First-principles data

Calculations on NbLiS3 [R3c] with DFT-PBEsol yield an average electron effective mass of 0.41 m_e.
With WC, we obtain for Cu3CsS2 [P-3m1] (uniaxial strain ε = -4.5% along [1-100]) (remark: doubtful) an average electron effective mass of 0.47 m_e.
Calculations on paraelectric NbLiO3 [R-3c] ((11-20) in-plane biaxial strain of -1.5%) with PET-OMAD-S (machine-learned potential) yield a volume per atom of 10 Å^3/atom. As measured, unstrained NbLiO3 (R-3c) has a volume of 10.29 Å³/atom (diffraction).
Calculations on GeSi2N4 [P21/m] (+1.6% biaxial strain in the (001) plane) with mBJ yield a calculated bandgap energy of 4.6 eV.
Calculations on BaGe2O5 [P-1] with DFT-r2SCAN yield a ρ of 6.051 g cm⁻³, a mean NN distance of 1.901 Å, an a-axis length of 5.643 Å, a lattice parameter b of 5.733 Å, a c of 7.074 Å and a ⟨d⟩ from the Ba site to its 6 NNs of 2.670 Å.
With DFT-r2SCAN, we obtain for NbMoN2 [P-6m2] (at 7.5 GPa) a volume per atom of 10 Å^3/atom.
Calculations on LiAlSn2As4 [I-4] (at 3 GPa) with GLLB-SC yield a directionally averaged hole effective mass (harmonic mean) of 0.219 m_e.
Calculations on PdPtSi [F-43m] with SevenNet-l3i5 (machine-learned potential) yield a bulk modulus B of 206 GPa.